Within AM05, L12 Rh3Ta (Pm-3m, #221) is found to have an enthalpy of formation of -0.62 eV atom⁻¹.
Within B3LYP, rock-salt NaBr (Fm-3m) (remark: without LO-TO splitting) is found to have a highest Γ-point phonon frequency of 115 cm⁻¹. In experiments on NaBr (Fm-3m), the highest zone-centre phonon is 135 cm⁻¹ (film, far-infrared transmission).